formula & symmetry & system & experiment & theory & V/N [Å3/atom] \\
\hline
hexagonal lithium phosphide & - & at 6 GPa & Li3P (P63/mmc) at ambient pressure: volume = 14.63 Å³/atom (167 K, diffraction) & DFT-PBEsol & 13.0 \\
MgAgNiAl & No. 216 & - & - & DFT-HSE06 & 14.8 \\